We ran the study of doping limits (r2SCAN, against HSE06's band edges) on BaThN2 (space group P6_3/mmc, no. 194) and found that its CBM energy minus n-type Fermi-level pinning energy is -0.92 eV and its lowest Fermi level attainable by p-type doping, referenced to the VBM is 0.77 eV.
When NaIr2Si2 (space group I4/mmm, no. 139) is calculated with DFT-r2SCAN, the E_f is -0.67 eV per atom.
When Rb3NaW2O8 (space group P-3m1, no. 164) is calculated with DFT-r2SCAN, the net spin moment is 0.00 μ_B/atom.
We ran DFT-r2SCAN on a (191)-oriented surface of Cu5Si2 (space group Cmcm, no. 63) and found that its E_vac − E_F is 4.62 eV.
We ran DFT-r2SCAN on the (011) surface of SmNi2Sn2 (space group P21/m) (no spin) (remark: perhaps lowered by a distortion) and found that its γ_surf is 1.26 J m-2.
We ran DFT-r2SCAN on CeRh2As2 (space group P4/nmm) and found that its maximum on-site magnetic moment is 0.90 μ_B, its magnetisation μ_0M is 0.05 T, its absolute spin polarisation at the Fermi level is 8 % and its ferromagnetic stabilization energy relative to the lowest competing magnetic order is -13 meV per magnetic atom.
When the neutral Te vacancy in Cd3ZnTe4 (space group P-43m, no. 215) is calculated with r2SCAN+rVV10, the total magnetic moment difference (cell with one vacancy minus perfect cell) is 0.00 μ_B.
We ran r2SCAN+rVV10 on Cu2SnSeS2 (space group Cmc21) and found that its ρ is 5.19 g/cm3, its ΔE vs. competing phases is 34 meV atom⁻¹ and its E_coh is 3.80 eV per atom.
We ran DFT-HSE06 on SrCa4O5 (space group I4/m, no. 87) and found that its E_f is -2.93 eV per atom.
When Mg-site Ag in Sm2MgPdO6 (space group P2_1/c, no. 14) is calculated with the study of a defect (r2SCAN, against HSE06's band edges), the mid-gap defect formation energy in the most favourable chemical-potential limit is 1.92 eV.
We ran DFT-r2SCAN on Tb3Ni6Ge2 (space group Im-3m) and found that its E_f is -0.58 eV per atom.
When Y6SnS4 (space group Cmcm, no. 63) is calculated with DFT-r2SCAN, the shear modulus is 42 GPa and the Young's modulus is 108 GPa.
When BeO (space group P42/mnm) is calculated with DFT-r2SCAN, the E_f is -2.96 eV per atom. Measurements on BeO (wurtzite, P63mc) find a formation enthalpy of -608 kJ/mol, or -3.15 eV/atom.
When TlAlI4 (space group P2_1/c, no. 14) is calculated with G0W0 from r2SCAN, the theoretical G0W0 band gap is 5.38 eV.
We ran DFT-r2SCAN on Mn16Rh15AgSi16 (space group Cm, no. 8) and found that its average volume per atom is 14.0 Å^3/atom.
We ran DFT-r2SCAN on Ti3O (space group P312) and found that its ρ is 4.90 g/cm3, its ΔE vs. competing phases is 10 meV atom⁻¹, its E_coh is 5.74 eV per atom and its DOS(E_F) is 0.52 per eV per atom.
When YIrSi (space group Pnma, no. 62) is calculated with DFT-r2SCAN, the charge-current spin polarization P_j (majority spin positive) is 0.00 %, the ħω_p (minimum over directions) is 2.12 eV, the free-carrier plasma frequency along the direction where it is highest is 3.04 eV, the bulk resistivity times mean free path, ρ_0λ is 28.3 10⁻¹⁶ Ω m², the (ρλ)_min (best transport axis) is 21.2 10⁻¹⁶ Ω m² and the ρλ figure of merit along the least favorable axis is 38.5 10⁻¹⁶ Ω m².
When ZnBe3Te4 (space group P-43m, no. 215) is calculated with DD-r2SCANH with spin-orbit coupling, the theoretical band gap is 2.68 eV.
When LaNiI (space group P63/mmc) is calculated with r2SCAN+rVV10 (remark: the magnetic order is undecided), the maximum on-site magnetic moment is 0.05 μ_B, the magnetisation μ_0M is 0.02 T, the absolute spin polarisation at the Fermi level is 10 % and the ferromagnetic stabilization energy relative to the lowest competing magnetic order is 1 meV per magnetic atom.
When Ta4ZnB (space group P4/mcc, no. 124) is calculated with DFT-PBEsol, the theoretical band gap is 0.00 eV.
When BiSc11W12O48 (space group P2/m, no. 10) is calculated with r2SCAN+U, the average volume per atom is 11.9 Å^3/atom.
When β-zinc diphosphide (space group P2_1/c, no. 14) is calculated with DFT-HSE06, the p-type Fermi surface complexity factor calculated with the HSE06 hybrid functional is 4.3, the hole mass m_h along the lowest-mass direction with the HSE06 hybrid functional is 0.18 m₀, the HSE06 hole effective mass along the heaviest direction is 7.40 m₀, the minimum vertical separation between the two highest valence bands near the VBM (HSE06) is 0.00 eV, the assured N_v*K* for holes (HSE06) is 4.3 and the assured hole DOS mass m_dh calculated with the HSE06 hybrid functional is 1.20 m₀.
We ran r2SCAN+rVV10 on the neutral Se vacancy in Nb3WSe8 (space group Cm, no. 8) and found that its total magnetic moment difference (cell with one vacancy minus perfect cell) is -0.51 μ_B.
We ran DFT-r2SCAN on Mn3GaC (space group Pm-3m) and found that its average volume per atom is 12.6 Å^3/atom. Experimentally, Mn3GaC (Pm-3m) has a volume of 11.83 Å³/atom (diffraction).
We ran r2SCAN+rVV10 on the (100) surface of Bi24OsTe23Se24 (space group Cm) and found that its γ_surf is 0.31 J m-2.
When CdRh2O4 (space group Pnma, no. 62) is calculated with DFT-r2SCAN, the shear modulus is 68 GPa and the Young's modulus is 184 GPa.
We ran r2SCAN+rVV10 on Ba4Sr3Zn (space group P4/mmm, no. 123) and found that its maximum on-site magnetic moment is 0.14 μ_B, its magnetisation μ_0M is 0.01 T, its absolute spin polarisation at the Fermi level is 0.00 % and its ferromagnetic stabilization energy relative to the lowest competing magnetic order is 190 meV per magnetic atom.
When a (112)-oriented surface of In2SnTe (space group P-4m2, no. 115) is calculated with DFT-r2SCAN, the γ_surf is 0.37 J m-2.
We ran r2SCAN+rVV10 on Zn4MnS5 (space group P3m1, no. 156) and found that its E_f is -0.99 eV per atom.
When Hf2Ti3C4 (space group C2/m, no. 12) is calculated with DFT-r2SCAN, the E_f is -0.93 eV per atom.
We ran r2SCAN+rVV10 on In2TeS2 (space group Cmc21) and found that its shear modulus is 12 GPa and its Young's modulus is 31 GPa.
When Sr2Bi3 (space group Pnna) is calculated with DFT-r2SCAN, the net spin moment is 0.00 μ_B/atom.